Within CHGNet 0.3.0 (machine-learned potential), a freestanding sheet of CsF is found to have a mean 2D Young's modulus of 22.57 N/m.
CdMnS$_2$ (space group Cm) was studied in GGA-PBEsol, where its average volume per atom equals 22.8 Å^3/atom.
Within vdW-DF-cx, ordered Mg$_{0.6}$Zn$_{0.4}$O (space group I4/mmm) (at 20 GPa) is found to have an orientationally averaged effective hole mass (harmonic average) of 0.816 m₀.
Within GGA-PBEsol, Hg$_4$Se$_3$Te$_3$Zn$_2$ (space group Pm) is found to have an average volume per atom of 29.4 Å^3/atom.
Within GGA-PBE, W3GeSi5 (space group Imm2) (+1.6% biaxial strain in the (001) plane, other dimensions held) is found to have a theoretical electronic band gap of 0.00 eV.
Within HSE06 hybrid DFT, a freestanding sheet of SSeSn (on the lattice of WSSe) (remark: doubtful: this k-mesh is coarse for a metal) is found to have a WF of 5.57 eV.
As$_4$Mg$_4$RbSc (space group P2/m) was studied in PET-OMat-S (machine-learned potential) (remark: without LO-TO splitting), where its highest-frequency Γ mode without LO–TO splitting equals 306 1/cm.
Within revPBE, TaP (space group P-6m2) is found to have a DOS within ~0.2 eV of E$_F$ of 0.154 states/eV per atom and an average band velocity magnitude at E$_F$ of 4.076 10⁵ m/s.
Within GGA-PBE, Hf2Zr2Ni2In5 (space group P2/m) is found to have a magnetic moment of 0.00 μB per atom.
K$_4$S$_4$Sn (space group P$\bar{4}$3m) (-1.5% biaxial strain in the (001) plane) was studied in RPBE, where its CBM effective mass equals 0.46 m₀.
IrSi$_2$VZr (space group I$\bar{4}$m2) was studied in GGA-PBEsol, where its DOS within ~0.2 eV of E$_F$ equals 0.659 states/eV per atom, its electron spin polarization in an energy window around E$_F$ equals 39.70 % and its maximum local spin moment equals 1.619 Bohr magnetons.
NaLaTiO4 (space group I4mm) was studied in SevenNet-l3i5 (machine-learned potential), where its Hill-averaged shear modulus G$_H$ equals 55.88 GPa, its Hill-averaged Young's modulus equals 147.3 GPa, its elastic stiffness constant C$_{11}$ equals 230.5 GPa, its elastic stiffness constant C$_{12}$ equals 63.88 GPa, its elastic stiffness constant C$_{13}$ equals 112.3 GPa and its elastic stiffness constant C$_{33}$ equals 178.8 GPa.
Within PBE+D3(BJ), ordered W$_{0.2}$Mo$_{0.8}$S$_2$ (space group Cm) (+1% biaxial strain in the (100) plane) (remark: doubtful) is found to have a CBM effective mass of 0.65 m₀.
Experiment gives unstrained Ca2O4Si (P21/c) a volume of 12.36 Å³/atom (diffraction). K2NiF4-type Ca$_2$O$_4$Si (space group I4/mmm) (+2% biaxial strain in the (110) plane) was studied in vdW-DF-cx, where its average volume per atom equals 11.1 Å^3/atom.
Within GGA-PBEsol, ordered Cd$_{0.5}$Zn$_{0.5}$O (space group P3m1) (-2% biaxial strain in the (0001) plane) (remark: without LO-TO splitting) is found to have a highest-frequency Γ mode without LO–TO splitting of 555 1/cm.
In the lab, unstrained GaN (P63mc) shows a highest zone-centre phonon of 692 cm⁻¹ (300 K, inelastic x-ray scattering). wurtzite GaN (space group P63mc) (+2% biaxial strain in the (0001) plane, other dimensions held) was studied in GGA-PBEsol (remark: without LO-TO splitting), where its highest-frequency Γ mode without LO–TO splitting equals 651 1/cm.
CdMg$_3$O$_6$Zn$_2$ (space group Cm) was studied in GGA-PBEsol, where its average volume per atom equals 12.5 Å^3/atom.
F$_{11}$I$_2$Sb$_2$ (space group C2) was studied in DFT-LDA (remark: doubtful: it includes the strain energy of another functional's geometry), where its E$_f$ equals -2.18 eV/atom.
ordered Si$_{0.5}$Ge$_{0.5}$ (space group I$\bar{4}$m2) was studied in revPBE, where its DOS within ~0.2 eV of E$_F$ equals 0.362 states/eV per atom and its average band velocity magnitude at E$_F$ equals 13.21 10⁵ m/s.
CuSeS (space group Pca21) (+3% biaxial strain in the (001) plane) was studied in WC, where its average volume per atom equals 17.7 Å^3/atom.
Within SCAN, SiTi (space group Fm$\bar{3}$m) is found to have a DOS within ~0.2 eV of E$_F$ of 0.244 states/eV per atom and an average band velocity magnitude at E$_F$ of 3.707 10⁵ m/s.
BaSrTiRuO6 (space group P4mm) (-2.25% biaxial strain in the (110) plane) was studied in CHGNet 0.3.0 (machine-learned potential), where its total energy per atom referenced to zero strain equals 11.14 meV/atom and its half-trace of the in-plane stress tensor (compression negative) equals -6.386 GPa.
SiC (space group Imm2) was studied in GGA-PBE, where its DOS within ~0.2 eV of E$_F$ equals 0.220 states/eV per atom.
CsHfF3 (space group Pm-3m) was studied in GGA-PBEsol, where its average volume per atom equals 16.8 Å^3/atom.